At the r2SCAN+rVV10 level, the (100) surface of TiIrCoGe [I-4m2] (9.6 Å film) shows a computed VBM–CBM gap of 0.00 eV.
According to HSE06 hybrid DFT, SrPtZn(11-20) surface [P6_3/mmc] (8.7 Å thick) has a computed VBM–CBM gap of 0.00 eV.
At the HSE06 hybrid DFT level, Hf2ZrC2N(11-20) surface [P3m1] (6.5 Å thick) shows a computed VBM–CBM gap of 0.00 eV.
According to rVV10, Nb4Ru [C2/m] has a computed VBM–CBM gap of 0.00 eV.
At the DFT (PBEsol) level, the (010) surface of BaSbAs [P21/m] (10.7 Å film) shows a computed VBM–CBM gap of 0.00 eV.
At the HSE06+D3(BJ) level, TaSn2S4Se2 [Cm] shows a computed VBM–CBM gap of 0.00 eV.
At the HSE06 hybrid DFT level, Nb2In [P2_1/m] shows a computed VBM–CBM gap of 0.00 eV.
At the HSE06 hybrid DFT level, the (010) surface of Mg2Cd3Se2Te3 [Cm] (4.5 Å film) shows a computed VBM–CBM gap of 3.15 eV.
In the lab, bulk NbAs2 (C2/m) shows a band gap of 0 eV (a metal, no gap). According to HSE06 hybrid DFT, the (100) face of NbAs2 (niobium diarsenide) [C2/m] (4.1 Å thick) has a computed VBM–CBM gap of 0.00 eV.
According to v2-sregTM, Sr2PbGe2(100) surface [Cmmm] (8.1 Å thick) has a computed VBM–CBM gap of 0.00 eV.
According to HSE06 hybrid DFT, a (110) film of MgAuSb (about 11 Å thick (on the ordered crystal's own axes), with Sn for the outermost Mg) has a computed VBM–CBM gap of 0.00 eV.
At the DFT (PBEsol) level, Pd2NiSb6(10-10) surface [P-31m] (22.9 Å thick) shows a computed VBM–CBM gap of 0.00 eV.
According to SOGGA, Ba2Bi2S5 [C2/m] has a computed VBM–CBM gap of 1.41 eV.
According to DFT-LDA, CaPtCuGa2 [I-4m2] has a computed VBM–CBM gap of 0.00 eV.
At the HSE06 hybrid DFT level, PdNiGe(10-10) surface [P-62m] (5.4 Å thick) shows a computed VBM–CBM gap of 0.00 eV.
According to HSE12s, a sheet of Hf2ZrTiSe8 [C2/m] (1 layer) has a computed VBM–CBM gap of 0.87 eV.
At the r2SCAN meta-GGA level, the (10-10) surface of Ca3MnGa3Ge2 [P-62m] (12.0 Å film) shows a computed VBM–CBM gap of 0.00 eV.
According to HSE06+D3, Sb2SSeTe [Pm] has a computed VBM–CBM gap of 0.47 eV.
At the HSE06 hybrid DFT level, a (110) surface slab of LuCd (about 13 Å thick, with mercury in place of the outermost cadmium) shows a computed VBM–CBM gap of 0.00 eV.
According to r2SCAN meta-GGA, Cu2HgPbSe4 [Amm2] has a computed VBM–CBM gap of 0.00 eV.
According to evGW0@PBEsol, ordered Ga2Si0.5Ge0.5Se [I-4] has a computed VBM–CBM gap of 1.53 eV.
At the DFT (PBEsol) level, Cr12Ir3Rh [Fm-3] shows a computed VBM–CBM gap of 0.00 eV.
At the HSE06 hybrid DFT level, ordered Hf0.5Ti1.5CN(110) surface [P4mm] (4.4 Å thick) shows a computed VBM–CBM gap of 0.00 eV.
According to HSE06 hybrid DFT, CaLaPdAg [Pm] has a computed VBM–CBM gap of 0.00 eV.